Computed values

Formula, Space group, Case, Functional, Remark, Result, measured
LuMn4P12, Im-3, -, GGA-PBE, -, E_f -0.46 eV per atom, -
InAgO, P4/mmm, -, GGA-PBE, -, lowest optical-branch frequency at the BZ center (negative for an imaginary mode) -64.95 cm⁻¹, -
CeCdCuO4, I4mm, "uniaxially strained by +1.5% along [110], zero transverse strain", GGA-PBEsol, -, D(E) averaged from about 0.2 eV below to about 0.2 eV above EF 0.166 states/eV per atom; total energy per atom referenced to zero strain 2.430 meV atom⁻¹; tension-positive uniaxial stress 4.634 GPa, -
MgHgF4, Cmmm, "(100) biaxial strain, ε∥ = +1.6%, ε⊥ = 0", CHGNet 0.3.0 (machine-learned potential), -, total energy per atom referenced to zero strain 3.804 meV atom⁻¹; direction-averaged in-plane stress σip (positive for tension) 2.417 GPa, -
Sn2PbSi, P2_1/m, -, MACE-MPA-0 (machine-learned potential), -, lowest optical-branch frequency at the BZ center (negative for an imaginary mode) 23.28 cm⁻¹, -
MgCdZn2S4, P3m1, -, MACE-MPA-0 (machine-learned potential), -, polycrystalline shear modulus in the Voigt-Reuss-Hill approximation 20.69 GPa; Young's modulus (Voigt–Reuss–Hill average) 55.54 GPa; second-order elastic constant C11 89.70 GPa; second-order elastic constant C12 46.37 GPa; second-order elastic constant C13 38.29 GPa; second-order elastic constant C33 103.1 GPa, -
Cd2HgS2Se, P3m1, -, SevenNet-l3i5 (machine-learned potential), -, bulk modulus K 50 GPa, -
CrWN2, Pmm2, uniaxial strain ∥ [010]: +1%, GGA-PBE, -, D(E) averaged from about 0.2 eV below to about 0.2 eV above EF 0.656 states/eV per atom; mean Fermi velocity ⟨vF⟩ 3.249 10⁵ m/s; total energy per atom referenced to zero strain 1.757 meV atom⁻¹; tension-positive uniaxial stress 5.803 GPa, -
SrAl2HfO6, P4/mmm, -, GGA-PBE, -, volume 10.3 A^3/atom, -
L12 Fe3Ga, Pm-3m, spins ferromagnetic, r2SCAN meta-GGA, -, magnetic moment 1.83 μB/atom, -
Cs2SrV4O12, P4/mmm, -, PW91, -, directional harmonic mean hole mass ⟨1/mh*⟩⁻¹ 2.857 m0, -
theta-Ga2Cu, -, -, rSCAN, -, D(E) averaged from about 0.2 eV below to about 0.2 eV above EF 0.311 states/eV per atom; mean Fermi velocity ⟨vF⟩ 11.37 10⁵ m/s, -
TiTa3NbC5, Imm2, +1.5% uniaxial strain along [001], WC, -, calculated VBM–CBM gap 0.00 eV, -
KNi2Hg9, P6/mmm, -, GGA-PBEsol, doubtful: it relaxed to a cell whose proportions differ from the given one's by over 8%, volume 20.4 A^3/atom, -
Ti3Al, Fm-3m, -, DFT-LDA, -, volume 15.6 A^3/atom, "Ti3Al (P63/mmc): volume 16.72 Å³/atom (300 K, diffraction)"
CuBiF4, Cmmm, -, r2SCAN meta-GGA, -, E_f -1.94 eV per atom, -
RuAg2Co3, P3m1, -, MACE-MPA-0 (machine-learned potential), -, E_f 0.27 eV per atom, -
Al2In2BiAs2Sb, Pmm2, uniaxial strain ∥ [010]: -1%, DFT-LDA, -, total energy per atom referenced to zero strain 0.696 meV atom⁻¹; tension-positive uniaxial stress -0.744 GPa, -
YTaO4, P-4m2, -, MACE-MPA-0 (machine-learned potential), -, volume 11.7 A^3/atom, YTaO4 (P2/c): volume 12.25 Å³/atom (diffraction)
BiSbBr6, -, atomically thin sheet, PET-OMat-S (machine-learned potential), -, E_f -0.86 eV per atom, -
MoTeSe, R3m, "(0001) biaxial strain, ε∥ = +3%, ε⊥ = 0", MACE-MPA-0+D3(BJ) (machine-learned potential), -, total energy per atom referenced to zero strain 20.29 meV atom⁻¹; direction-averaged in-plane stress σip (positive for tension) 4.721 GPa, -
berndtite (tin(IV) sulfide), P-3m1, +0.8% (0001) biaxial strain, MACE-MPA-0+D3(BJ) (machine-learned potential), -, volume 22.4 A^3/atom, -
ZrNbSi2O8, P1, cell parameters taken from ZrTiSi2O8, GGA-PBE, doubtful, D(E) averaged from about 0.4 eV below to about 0.4 eV above EF 0.352 states/eV per atom, -
Ge2STe, Cm, -1.5% (100) biaxial strain, PBE0@PBE, -, calculated VBM–CBM gap 1.13 eV, -
Hg4S3Se, P3m1, -, GGA-PBE, -, polycrystalline shear modulus in the Voigt-Reuss-Hill approximation 14.71 GPa; Young's modulus (Voigt–Reuss–Hill average) 40.01 GPa; second-order elastic constant C11 68.42 GPa; second-order elastic constant C12 40.78 GPa; second-order elastic constant C13 32.35 GPa; second-order elastic constant C33 79.59 GPa, -
NaLiAl2O4, Pc, +2% (100) biaxial strain, GGA-PBE, -, calculated VBM–CBM gap 3.88 eV, -
HfSi5C5Sn, P3m1, -, GGA-PBE, doubtful, D(E) averaged from about 0.4 eV below to about 0.4 eV above EF 0.194 states/eV per atom, -
cubic perovskite strontium titanium oxide, -, uniaxial strain ∥ [001]: +1.5%, rigid-ion Morse (force field), -, volume 12.1 A^3/atom, unstrained SrTiO3 (Pm-3m): volume 11.91 Å³/atom (diffraction)
LiAgGeS3, P2_1, -, GLLB-SC, -, "calculated direct gap Eg,dir 2.949 eV", -
Li2TiMoO6, R-3, -, DFT-LDA, -, volume 9.6 A^3/atom, -
BiSbTe3, R3m, -, r2SCAN+D4, -, E_f -0.20 eV per atom, -
Al2PAs, R3m, uniaxial strain ∥ [0001]: -0.5%, DFT-LDA, -, volume 21.2 A^3/atom, -